Calculated properties

Task: estimate the LDA result for tetragonal PbGeTi₂O₆ (I4mm, no. 107) (remark: doubtful: it relaxed to a cell whose proportions differ from the given one's by over 8%).
Answer: formation enthalpy -2.56 eV atom⁻¹

Task: estimate the PBEsol result for the tetragonal FeF₂(001) surface (P4₂/mnm, no. 136) (t_film = 5.6 Å) (remark: not the ground state).
Answer: mean nearest-neighbour (NN) spacing 1.922 angstrom, height difference between the highest and lowest nuclei in the film 4.075 angstrom and shortest interatomic distance 1.914 angstrom

Task: estimate the PBE result for the trigonal ZnHgCdSe₃(112̄0) surface (P3m1, no. 156) (t_film = 6.4 Å).
Answer: surface energy per unit area 0.22 J m⁻²

Q: What does PBE+D3(BJ) give for a nanosheet of orthorhombic Sb₂Te₃ (Pnma, no. 62) (1L)?
A: The mean nearest-neighbour (NN) spacing is 2.913 angstrom, the thickness between the outermost atoms is 6.621 angstrom, the lattice constant a is 4.229 angstrom and the cell length b is 10.24 angstrom.

Q: What does PBE+D3(BJ) give for a nanosheet of 3R-NbS₂ (2 ML)?
A: The energy of cleavage is 0.58 J m⁻².

Task: estimate the PBE result for hexagonal Co₆ZrGe₆ (P6/mmm, no. 191).
Answer: cell volume per atom 13.3 A^3/atom
As measured, it has a volume of 13.32 Å³/atom (diffraction).

Task: estimate the PBE result for the wurtzite LiCl(112̄0) surface (t_film = 5.9 Å).
Answer: ionization potential 7.43 eV

Q: What does PET-OMat-S (machine-learned potential) give for the (110) surface of HfNbCN (P4/mmm) (4.5 Å film)?
A: The surface energy per unit area is 1.33 J m⁻².

Task: estimate the PBE+D3(BJ) result for trigonal HfO₂ (P3̄m1, no. 164).
Answer: lattice constant a 3.227 angstrom, lattice parameter c 4.633 angstrom, ρ 8.365 g/cm³, mean nearest-neighbour (NN) spacing 2.098 angstrom and average interlayer spacing 4.633 angstrom
In experiments on HfO2 (phase not stated), the density is 10.2 g/cm³.

Q: What does PBE0@PBE give for trigonal HfSSe (P3m1, no. 156)?
A: The computed Eg^dir is 3.213 eV.

Task: estimate the r2SCAN result for triclinic ordered PbS₀.₅Se₀.₂₅Te₀.₂₅ (P1̄, no. 2).
Answer: computed width of the largest electronic gap close to EF 0.666 eV and computed energy separation between the highest filled and lowest empty states 0.666 eV

Task: estimate the PBEsol result for MnNbSi2 (P21).
Answer: lattice constant a 4.751 angstrom, cell length b 4.806 angstrom, lattice parameter c 4.772 angstrom, ρ 6.223 g/cm³, mean nearest-neighbour (NN) spacing 2.383 angstrom and conventional-cell β 91.89 °

Q: What does r2SCAN give for trigonal HfTe₂ (P3̄m1, no. 164)?
A: The N(E) within ~0.4 eV of EF is 0.215 states/eV per atom.

Q: What does HSE06 give for the rock salt SnSe(110) surface (Fm3̄m, no. 225) (t_film = 10.6 Å)?
A: The computed energy band gap is 0.00 eV.
Experimentally, bulk SnSe (phase not stated) has a band gap of 0.9 eV (indirect, bulk).

Q: What does PBE give for the monoclinic InSc₅N₆(100) surface (C2/m, no. 12) (t_film = 4.8 Å)?
A: The surface energy per unit area is 2.93 J m⁻².

Task: estimate the PBEsol result for a neutral Al vacancy (V_Al) (4-fold site) in monoclinic Al₄GeO₈ (C2/m, no. 12) (26-atom supercell).
Answer: total spin magnetic moment of the cell 3 Bohr magnetons and maximum atom-resolved spin moment 0.545 Bohr magnetons

Task: estimate the PBEsol result for a sheet of WMoS3Te.
Answer: lattice constant a 3.234 angstrom, cell length b 5.553 angstrom, mean nearest-neighbour (NN) spacing 2.440 angstrom, thickness between the outermost atoms 3.492 angstrom and average distance from S to its 3 nearest neighbors 2.400 angstrom

Task: estimate the PET-OMat-S (machine-learned potential) result for hexagonal AgSrAs (P6₃/mmc, no. 194).
Answer: cell volume per atom 25.6 A^3/atom
Experiment gives AgSrAs (P63/mmc) a volume of 24.55 Å³/atom (diffraction).

Task: estimate the LDA result for a neutral Zr vacancy (V_Zr) (next to 3 C and 3 N) in trigonal Zr₂ScCN₂ (P3m1, no. 156) (24-atom host supercell, chemical potentials taken from the elemental phases) (remark: doubtful: it includes the strain energy of another functional's geometry).
Answer: defect formation enthalpy ΔHf 7.79 eV

Q: What does PBE give for the (001) surface of WMo2Si6 (C222) (6.6 Å film)?
A: The mean nearest-neighbour (NN) spacing is 2.538 angstrom, the height difference between the highest and lowest nuclei in the film is 4.506 angstrom and the shortest interatomic distance is 2.453 angstrom.

Task: estimate the PBE result for the tetragonal GdNaO₂(001) surface (I4₁/amd, no. 141) (t_film = 8.0 Å).
Answer: electron affinity 1.53 eV

Q: What does PBE give for Cu substituting for Pt in half-Heusler TiPtGe (F-43m) (1 in 8) (remark: doubtful: the moment doesn't fit the electron count, so bands are partly filled on this k-mesh)?
A: The total spin magnetic moment of the cell is 0.627 Bohr magnetons and the maximum atom-resolved spin moment is 0.070 Bohr magnetons.

Q: What does GFN1-xTB (tight binding) give for orthorhombic CSi₇ (Amm2, no. 38)?
A: The N(E) within ~0.4 eV of EF is 0.172 states/eV per atom.

Q: What does PBEsol give for substitutional Zr on the Sc site (Zr_Sc) (site 1 of 2) in rhombohedral ordered Sc₀.₈Al₀.₂N (R3̄m, no. 166) (x_Zr = 8.33%)?
A: The lattice constant a is 3.112 angstrom, the lattice parameter c is 37.98 angstrom, the doped-site bond distance d_avg, averaged over the 6 nearest neighbours is 2.211 angstrom and the per-atom volume change ΔV/V0 is 0.354 %.

Q: What does PBE give for the orthorhombic WNbSi₄(010) surface (Cmmm, no. 65) (t_film = 8.0 Å)?
A: The surface energy per unit area is 2.07 J m⁻².

Q: What does SCAN give for a neutral H interstitial in Si2CGe (P3m1) (32-atom cell)?
A: The N(E) within ~0.4 eV of EF is 0.130 states/eV per atom.

Q: What does LDA give for the anti-CdI2-type Ti₂O(101̄0) surface (t_film = 5.2 Å)?
A: The N(E) within ~0.2 eV of EF is 1.577 states/eV per atom.

Q: What does PBEsol give for the trigonal GaIn₂P₃(112̄0) surface (P3m1, no. 156) (t_film = 6.1 Å)?
A: The electron affinity is 4.77 eV.

Q: What does r2SCAN give for the (100) surface of Ga3PAs2 (Imm2) (7.9 Å film)?
A: The computed Eg^dir is 1.566 eV.

Task: estimate the PBEsol result for a neutral Zn vacancy in MgZnO2 (R-3m) (under +2.4% of biaxial strain in the (0001) plane ({111} on the underlying cubic axes), 28-atom cell).
Answer: average displacement of first-nearest-neighbor atoms away from the defect site 0.159 angstrom and largest displacement magnitude among host-lattice atoms 0.164 angstrom

Task: estimate the PBE result for the tetragonal Ni₂KS₂(101) surface (I4/mmm, no. 139) (t_film = 3.7 Å).
Answer: N(E) within ~0.2 eV of EF 0.669 states/eV per atom, spin polarization around the Fermi energy -16.46 % and maximum atom-resolved spin moment 0.176 Bohr magnetons

Q: What does PBE give for orthorhombic SnZrPb₂O₆ (Pmm2, no. 25)?
A: The lattice constant a is 4.159 angstrom, the cell length b is 8.269 angstrom, the lattice parameter c is 4.250 angstrom, the ρ is 8.182 g/cm³, the mean nearest-neighbour (NN) spacing is 2.148 angstrom and the average distance from Zr to its 6 nearest neighbors is 2.111 angstrom.